[r2SCAN] Ta3Sn (P4/nmm): density = 14.43 g/cm³, cohesive energy = 6.73 eV/atom, states at Fermi level = 0.867 per eV per atom
[r2SCAN+rVV10] LaZnSbTe (P-3m1): shear modulus = 13 GPa, Young's modulus = 35 GPa
[HSE06] HgCdO2 (R-3m): net magnetic moment = 0.00 μB per atom
[r2SCANh] SrZn15S16 (Pm): net magnetic moment = 0.00 μB per atom
[r2SCAN] BaSc19As13S7 (Pmmm): volume = 20.2 Å³ per atom
[r2SCAN+rVV10] NaHoGe2Te4 (R3m): formation energy = -0.77 eV per atom
[r2SCAN+rVV10] Pb3VO4(PO4) (R3m): density = 7.67 g/cm³, energy above competing phases = 17 meV/atom, cohesive energy = 5.19 eV/atom
[r2SCAN] Ca2MgTe3 (C2/m): electronic permittivity by r2SCAN = 6.39
[r2SCANh] NaBiTiO4 (P2_1/c): formation energy = -2.32 eV per atom
[HSE06] LuYAl2O6 (Pmn2_1): calculated band gap = 7.71 eV
[r2SCAN+U+rVV10] NaCuO2 (sodium cuprate(III)) (C2/m): density = 4.45 g/cm³
[r2SCAN+U] MnTe2 (P-3m1): largest atomic moment = 4.08 μB, magnetisation = 0.44 T, size of the spin polarisation at Fermi level = 62 %, lead of parallel spins over the best other order = 59 meV per magnetic atom [experimental value: MnTe2 (pyrite, Pa-3): ordered moment = 5 μB (for Mn)]
[r2SCAN+rVV10] NaLiAl3SbTe4 (Amm2): density = 4.11 g/cm³, cohesive energy = 3.35 eV/atom
[HSE06] Ga3AlN4 (Cmc2_1): calculated least direct gap = 3.77 eV, density = 5.45 g/cm³, energy above competing phases = 3 meV/atom [experimental value: Ga3AlN4 (alloy, P63mc): band gap = 3.95 eV (film, 106 nm, 300 K, spectroscopic ellipsometry)]
[HSE06] K2ZnSe2 (Ibam): calculated band gap = 3.21 eV [experimental value: band gap = 3.4 eV (powder, diffuse reflectance)]
[r2SCAN+rVV10] AgAsSe2 (C2/c): volume = 23.6 Å³ per atom [experimental value: AgAsSe2 (R-3m): volume = 22.54 Å³/atom (diffraction)]
[r2SCAN+rVV10] Na2Sr7O8 (P-3m1), (0001) surface: semilocal electron affinity = -0.76 eV, semilocal ionisation energy = 2.61 eV
[r2SCAN] SrZnHf2O6 (P-1): density = 7.42 g/cm³, cohesive energy = 6.51 eV/atom
[r2SCAN+rVV10] Ag2ZnGeSe4 (I-42m): volume = 24.4 Å³ per atom
[r2SCAN] Ag10Si4O13 (P-1): volume = 13.6 Å³ per atom [experimental value: volume = 13.58 Å³/atom (diffraction)]
[r2SCAN] Y3IrO (Cmcm): formation energy = -1.68 eV per atom
[r2SCAN] Mo3N2 (R-3m), (10-14) surface: surface energy = 2.75 J/m²
[r2SCAN+rVV10] Ag2Ga2SeS3 (C2): density = 5.01 g/cm³, energy above competing phases = 2 meV/atom, cohesive energy = 3.62 eV/atom
[HSE06] BaCa4O5 (R-3m): calculated band gap = 3.75 eV